[HSE06@PBE] KO3Cl, (010) film, about 8 Å thick, with S for the outermost O: VBM depth below vacuum = 6.98 eV
[r²SCAN] AlInSSe, atomically thin sheet (remark: doubtful): VBM depth below vacuum = 5.75 eV
[PBE+D3(BJ)] rhombohedral MoS2, atomically thin sheet, 4 layers (remark: doubtful): VBM depth below vacuum = 5.06 eV [measured: MoS2 (2H monolayer, P63/mmc): ionisation energy = 6.02 eV (monolayer, UPS)]
[r²SCAN] Cd3SeTe2(010) surface (Imm2, orthorhombic), 13.5 Å film: VBM depth below vacuum = 5.62 eV